Computed values

Compound  Symmetry  System  Functional  Remark  Result  observed
Mn4NiRhAlGe  Pmm2  -  r2SCAN  -  net magnetic moment μ 0.0 μB per atom  -
InCrO3 (indium chromium oxide)  R-3  -  r2SCAN+U  -  formation energy -2.1 eV atom⁻¹  -
SrZn2O(TeO3)2  C2  -  r2SCAN  -  volume per atom 17 Å³ per atom  -
B34O9S28  R3  -  r2SCAN+rVV10  -  formation energy -0.9 eV atom⁻¹  -
Cd2AuGaS4 (cadmium gold gallium sulfide)  I-42m  -  derived from AFQMC on cohesion (with the RPA's size correction)  -  correlation component E_coh^corr of the cohesive energy 1.38 eV atom⁻¹  -
metaboric acid  Pca2_1  -  r2SCAN+rVV10  -  net magnetic moment μ 0.0 μB per atom  -
LiBaSr2Sc2GaAs2O5  I-4m2  (100) surface  r2SCAN  -  electron work function 3.0 eV  -
CuIn2Ge2N5  Cc  -  r2SCAN  -  formation energy 0.0 eV atom⁻¹  -
GaHf2O4 (gallium hafnium oxide)  Cm  -  r2SCAN  -  formation energy -2.9 eV atom⁻¹  -
La-Ru-Zn compound La2RuZn4  P4/nmm  -  r2SCAN  -  formation energy -0.4 eV atom⁻¹  -
La3Th9Sb13Te3(3-2-12) slab  R3  -  r2SCAN+rVV10  -  surface energy 1.1 J/m^2  -
AsTeO4Br  P4/n  -  r2SCAN+rVV10  -  calculated direct band gap 2.65 eV  -
Ba2AgO3 (barium silver oxide)  Immm  -  r2SCAN  -  largest site-resolved magnetic moment 0.13 μB; magnetization 0.00 T; energy advantage of parallel spin alignment over the best alternative arrangement -8 meV per magnetic atom  -
C15 LaNi2(331) slab  Fd-3m  ISPIN = 1  r2SCAN  perhaps lowered by a distortion  surface energy 1.1 J/m^2  -
Ba-Sn compound Ba2Sn  Pnma  -  HSE06  -  calculated direct band gap 0.36 eV  -
Tc-Mn-Os compound TcMn6Os  P-6m2  -  PBEsol  -  K0 326 GPa  -
ordered Mg0.5Cd0.5O  I4_1/amd  -  r2SCAN  -  formation energy -2.0 eV atom⁻¹  -
LaScC2 (lanthanum scandium carbide)  P4_2/mmc  -  r2SCAN+rVV10  -  net magnetic moment μ 0.0 μB per atom  -
AlO(NO3)  Cmme  -  r2SCAN+rVV10  -  volume per atom 10 Å³ per atom  -
MnCuP (manganese copper phosphide)  R-3m  (0001) surface  r2SCAN  -  surface energy 0.6 J/m^2  -
vanadium phosphorus trisulfide  Pnnm  -  HSE06  -  calculated E_gap 2.4 eV  -
ZrTiVCrGe2(11-2) slab  P2_1/m  -  r2SCAN  -  electron work function 4.2 eV  -
Zn2InAlSeS4  R3m  -  HSE06  -  calculated E_gap 2.0 eV  -
β-trimagnesium diarsenide  -  -  r2SCAN+rVV10  -  shear modulus 28 GPa; Young modulus 73 GPa  -
Zr3Mn2Rh8Ga4Sn  P3m1  -  r2SCAN  -  volume per atom 15 Å³ per atom  -
Ru2Ge3  Pbcn  -  HSE06  -  volume per atom 15 Å³ per atom  volume 14.68 Å³/atom (diffraction)
Mg3ScN3 (magnesium scandium nitride)  P6_3/mcm  -  r2SCAN  -  volume per atom 13 Å³ per atom  -
HgGa2S2 (mercury gallium sulfide)  Pbca  -  r2SCAN+rVV10  -  formation energy -0.5 eV atom⁻¹  -
MnFeAs  P-62m  -  r2SCAN  -  formation energy -0.2 eV atom⁻¹  -
NaFeSe2 (sodium iron selenide)  R3  -  r2SCAN+rVV10  -  formation energy -0.7 eV atom⁻¹  -
diniobium trioxide  R-3  -  HSE06  -  calculated direct band gap 0.62 eV  -
NaFe2Cl8 (sodium iron chloride)  C2/m  -  r2SCAN+U+rVV10  -  formation energy -1.0 eV atom⁻¹  -